| formula | symmetry | system | theory | computed electronic band gap [eV] | measured |
|---|---|---|---|---|---|
| NbMoN2 | P-6m2 | - | hybrid DFT (HSE06) | 0.00 | - |
| Al₃Ru₂ | I4/mmm | -0.5% biaxial strain in the (001) plane | DFT (r2SCAN) | 0.00 | - |
| MgZr2Mo | P4/mmm | - | WC | 0.00 | - |
| lead nickelate | Pm3̄m | - | hybrid DFT (HSE06) | 0.00 | - |
| rhombohedral BiAlO3 | R3c | +1% biaxial strain in the (10-10) plane | hybrid DFT (HSE06) | 4.16 | - |
| Ge₃N | Cmmm | - | r2SCAN+rVV10 | 0.00 | - |
| Sc₂C₃N₆ | R3̄c | at 5 GPa | M06-HF | 10.49 | - |
| Al₄Cu₂AgIr | P3m1 | +1.6% uniaxial strain along [0001] | DFT (r2SCAN) | 0.00 | - |
| SnAgSb | F4̄3m | - | hybrid DFT (HSE06) | 0.00 | - |
| lead metavanadate | P3̄1m | - | hybrid DFT (HSE06) | 1.07 | PbV2O6 (Pnma): band gap = 2.6 eV |
| YNaSSe | R3m | +1.5% shear strain between [0001] and [1-100] | hybrid DFT (HSE06) | 2.90 | - |
| scheelite strontium tungstate | I4₁/a | -1.2% biaxial strain in the (110) plane | WC | 4.38 | - |